Simulation summary

Formula, Space group, System, expt., Functional, Remark, Result
BaPbAsI, "Pmm2, no. 25", -, -, PBEsol, -, lowest ω_opt(Γ) (< 0 if imaginary) -30.98 1/cm
TiWO5, Pmc21, +0.75% shear strain between [001] and [010], -, PET-OMat-S (machine-learned potential), -, strain energy per atom 0.070 meV atom⁻¹; tangential stress 0.110 GPa
Ag3Cu3Sn2, "Pm, no. 6", (100) plane strained biaxially by +2%, -, MACE-MPA-0 (machine-learned potential), -, "strain energy per atom 3.605 meV atom⁻¹; average in-plane normal stress (+ tensile, − compressive) 1.676 GPa"
TaNbN2, P3m1, -, -, PET-OMAD-S (machine-learned potential), -, volume per atom 10.5 Å³/atom
SnZrO3, "Pm-3m, no. 221", -, -, TPSS, -, volume per atom 14.3 Å³/atom
ZnCdGa4O8, "F-43m, no. 216", -, -, MACE-MPA-0 (machine-learned potential), -, volume per atom 11.4 Å³/atom
PtAl3, P2/m, -, -, LAK, -, electronic density of states near the Fermi level (within about 0.2 eV) 0.261 states/eV per atom; Fermi-surface average of vF 6.982 10⁵ m/s
Mo3C2P, "R32, no. 155", (0001) plane strained biaxially by -1%, -, PBE, -, "electronic density of states near the Fermi level (within about 0.2 eV) 0.298 states/eV per atom; strain energy per atom 4.230 meV atom⁻¹; average in-plane normal stress (+ tensile, − compressive) -5.284 GPa"
AuBiO2, "P4mm, no. 99", at the lattice parameters of AgBiO2, -, PBE+D3(BJ), -, Fermi-surface average of vF 2.274 10⁵ m/s
TiCrCSi, "R3m, no. 160", -, -, PET-OMat-S (machine-learned potential), -, E_f -0.41 eV atom⁻¹
Ba2ScTaO6, "Pmm2, no. 25", uniaxial [100] strain of +3%, "unstrained Ba2ScTaO6 (Fm-3m): band gap = 4.66 eV (powder, diffuse reflectance)", PBEsol, doubtful, theoretical minimum vertical band gap 1.144 eV
B2NP, "Cmm2, no. 35", -, -, GFN1-xTB (tight binding), -, orientationally averaged effective hole mass (harmonic average) 0.494 mₑ
copper indium oxide, "P3m1, no. 156", (0001) plane strained biaxially by -1.5%, -, LDA, -, theoretical E_gap 0.00 eV
Ca3Ru2MnO9, P1, -, -, PBE+U, -, highest spin magnetic moment among all atomic sites 4.430 μB
K3TaO8, "I-42m, no. 121", "under biaxial strain of +1.5% in the (001) plane, other dimensions fixed", -, WC, -, electron effective mass m* 1.48 mₑ
CaSrMn2O6, "P4/mmm, no. 123", -, -, LDA, not the ground state, magnetic moment per atom 0.58 Bohr magnetons per atom
MoSe2, -, "sheet, +1% uniaxial strain in its plane, at right angles to a shortest lattice vector", -, PBE, without LO-TO splitting, ω_max(Γ) 341 1/cm
TaW6Mo, "R-3m, no. 166", -, -, r²SCAN, -, cell length a 4.506 Å; c 22.03 Å; theoretical density 17.74 g cm⁻³; mean NN distance 2.732 Å; minimum first-shell coordination distance d_min of W 2.727 Å; longest W–neighbour distance in the first coordination sphere 2.782 Å
NbTiN2, "P4/mmm, no. 123", -, -, SevenNet-0 (machine-learned potential), -, single-crystal elastic constant C44 47.45 GPa; Poisson's ratio from the Hill-averaged bulk and shear moduli 0.352; longitudinal sound velocity vl (polycrystalline) 7.905 km/s; transverse sound velocity vt of the polycrystalline aggregate 3.778 km/s; θD from elastic constants 579.9 K
Mn2Pt2GaBi, "R3m, no. 160", magnetic moments reversed on every other (10-10) plane, -, PBE, -, theoretical density 10.76 g cm⁻³; mean NN distance 2.598 Å
PdCoSn2, Pnnm, -, -, SCAN, doubtful: it includes the strain energy of another functional's geometry, E_f -0.19 eV atom⁻¹
In6Se7, P21/m, at 1 GPa, In6Se7 (P21) at ambient pressure: volume = 25.55 Å³/atom (diffraction), PET-MAD-S 1.6 (machine-learned potential), -, volume per atom 25.6 Å³/atom
TiSi6C7, "R3m, no. 160", "ε = +1.5% along [0001], all other strain components zero", -, PET-OMat-S (machine-learned potential), -, "strain energy per atom 3.425 meV atom⁻¹; uniaxial stress (+ tensile, − compressive) 6.568 GPa"
iron(II) sulfide, "P63/mmc, no. 194", -, volume = 14.47 Å³/atom (diffraction), CHGNet 0.3.0 (machine-learned potential), -, volume per atom 12.1 Å³/atom